* Ir5Al (Cmmm): r2SCAN lattice parameter a 11.53 Å, lattice constant b 11.61 Å, lattice constant c 7.599 Å
* MgHf3Pd4 (P4/mmm): r2SCAN lattice parameter a 4.672 Å, lattice constant c 6.488 Å
* trigonal NbHfVC3 (P3m1): r2SCAN lattice parameter a 3.147 Å, lattice constant c 7.600 Å, volumetric mass density 9.128 g cm⁻³, ⟨dNN⟩ 2.189 Å, minimum nearest-neighbour distance 2.127 Å
* tetragonal Zn4AgAu5 (P4/mmm), Zn-site In (In_Zn) (8-fold site), 1 in 16: r2SCAN lattice parameter a 3.071 Å, lattice constant c 17.16 Å, average distance from the impurity site to the 8 nearest atoms 2.844 Å, ΔV_atom/V_atom 1.344 %
* La2AsSb (R-3m): r2SCAN lattice parameter a 4.498 Å, lattice constant c 22.19 Å
* trigonal Sn5Ge7 (P3), Ge-site In (In_Ge) (next to 4 Sn), 1 in 21: r2SCAN lattice parameter a 7.392 Å, lattice constant c 7.115 Å, average distance from the impurity site to the 4 nearest atoms 2.731 Å, ΔV_atom/V_atom 1.081 %
* trigonal ordered Sc4.5Al1.5N (P-3m1), Al-site Cd (Cd_Al) (site 2 of 2), 1 in 6: r2SCAN lattice parameter a 6.262 Å, lattice constant c 7.687 Å, average distance from the impurity site to the 12 nearest atoms 3.148 Å, ΔV_atom/V_atom 0.602 %
* Mg2C3 (C2/m): r2SCAN lattice parameter a 4.773 Å, lattice constant b 4.678 Å, lattice constant c 5.011 Å [experiment: a = 4.831, b = 4.7 Å (synchrotron powder X-ray diffraction, on the paper's own axes)]
* In2AlPAs2 (I-4m2): HSE06 lattice parameter a 4.160 Å, lattice constant c 17.70 Å, volumetric mass density 4.743 g cm⁻³, ⟨dNN⟩ 2.516 Å, minimum nearest-neighbour distance 2.479 Å
* tetragonal CuBaN (P42/mmc), Ba-site La (La_Ba), 1 in 8: r2SCAN lattice parameter a 3.769 Å, lattice constant c 8.105 Å, average distance from the impurity site to the 4 nearest atoms 2.526 Å, ΔV_atom/V_atom -1.529 %
* trigonal Sn4Pb2S3Se3 (P-3m1), Se-site As (As_Se) (next to 6 Sn), 1 in 9: r2SCAN lattice parameter a 4.216 Å, lattice constant c 20.55 Å, average distance from the impurity site to the 6 nearest atoms 2.879 Å, ΔV_atom/V_atom -0.379 %
* cinnabar-type CdTe (P3121), Zn substituting for Cd, 1 in 12: r2SCAN lattice parameter a 4.523 Å, lattice constant c 10.42 Å, average distance from the impurity site to the 4 nearest atoms 2.716 Å, ΔV_atom/V_atom -1.585 %
* rhombohedral Zn3Cd5S6Te2 (R3m): r2SCAN lattice parameter a 4.123 Å, lattice constant c 82.41 Å
* Mn2Ni5Si (Pbam), Co substituting for Mn, 1 in 8: r2SCAN lattice parameter a 4.960 Å, lattice constant b 9.817 Å, lattice constant c 3.693 Å, average distance from the impurity site to the 12 nearest atoms 2.506 Å, ΔV_atom/V_atom -0.524 %
* tetragonal SnPdAu2 (I-4m2): r2SCAN lattice parameter a 4.146 Å, lattice constant c 8.307 Å, volumetric mass density 14.40 g cm⁻³, ⟨dNN⟩ 2.931 Å, minimum nearest-neighbour distance 2.931 Å
* Sr2FeO3 (Immm): r2SCAN lattice parameter a 3.550 Å, lattice constant b 3.920 Å, lattice constant c 12.90 Å, volumetric mass density 5.164 g cm⁻³, ⟨dNN⟩ 2.163 Å, minimum nearest-neighbour distance 1.960 Å
* InSiTe3, sheet: r2SCAN lattice parameter a 7.119 Å, thickness excluding van der Waals radii 3.775 Å
* Co11Cu3 (P-6m2), Au substituting for Cu (site 1 of 2), 11.1% Au: r2SCAN lattice parameter a 2.487 Å, lattice constant c 28.85 Å, average distance from the impurity site to the 12 nearest atoms 2.573 Å, ΔV_atom/V_atom 1.569 %
* tetragonal Pd3Mo (I4/mmm): r2SCAN lattice parameter a 3.851 Å, lattice constant c 8.009 Å
* trigonal Pd6Ge2Sb (P31m): r2SCAN lattice parameter a 7.051 Å, lattice constant c 3.322 Å
* orthorhombic ZnCo3Y2Ge4 (C222), Y-site Lu (Lu_Y), 1 in 6: r2SCAN lattice parameter a 5.723 Å, lattice constant b 5.724 Å, lattice constant c 9.879 Å, average distance from the impurity site to the 17 nearest atoms 3.152 Å, ΔV_atom/V_atom -0.522 %
* tetragonal Zn2CuPt9 (P4/mmm): r2SCAN lattice parameter a 3.890 Å, lattice constant c 11.63 Å
* trigonal RbCsTeF6 (P3): HSE06 lattice parameter a 6.744 Å, lattice constant c 4.510 Å
* BaSbAsO6 (P312): r2SCAN lattice parameter a 5.119 Å, lattice constant c 5.828 Å
* InGaAsSb (Pmn21), Al substituting for Ga, 1 in 8: r2SCAN lattice parameter a 4.304 Å, lattice constant b 8.718 Å, lattice constant c 6.079 Å, average distance from the impurity site to the 4 nearest atoms 2.552 Å, ΔV_atom/V_atom -0.007 %
* orthorhombic RuCr3V4 (Pmmm): PBEsol lattice parameter a 2.899 Å, lattice constant b 4.130 Å, lattice constant c 8.172 Å, volumetric mass density 7.820 g cm⁻³, ⟨dNN⟩ 2.487 Å, mean interatomic distance between vanadium and its 8 nearest neighbouring atoms 2.514 Å
* NiAs-type SnAu, Sn-site Si (Si_Sn), 6.25% Si: r2SCAN lattice parameter a 4.329 Å, lattice constant c 5.589 Å, average distance from the impurity site to the 6 nearest atoms 2.681 Å, ΔV_atom/V_atom -1.399 %
* VNbCSn (P-6m2): r2SCAN lattice parameter a 3.173 Å, lattice constant c 13.43 Å
* CsCoCl3 (P63/mmc): PBEsol lattice parameter a 7.128 Å, lattice constant c 5.782 Å [experiment: a = 7.202, c = 6.032 Å (diffraction)]
* cubic UNaCs2Cl6 (Fm-3m), Cl-site Br (Br_Cl), 1 in 18: PBEsol lattice parameter a 10.88 Å, average distance from the impurity site to the 2 nearest atoms 2.818 Å, ΔV_atom/V_atom 0.919 %
* antiferrodistortive strontium titanium oxide, Ti-site Pb (Pb_Ti), 1 in 8: r2SCAN lattice parameter a 5.552 Å, lattice constant c 7.943 Å, average distance from the impurity site to the 6 nearest atoms 2.103 Å, ΔV_atom/V_atom 2.745 %
* tetragonal AuPt9Rh2 (P4/mmm), Rh-site Ag (Ag_Rh), 1 in 4: r2SCAN lattice parameter a 3.945 Å, lattice constant c 11.85 Å, average distance from the impurity site to the 12 nearest atoms 2.796 Å, ΔV_atom/V_atom 0.758 %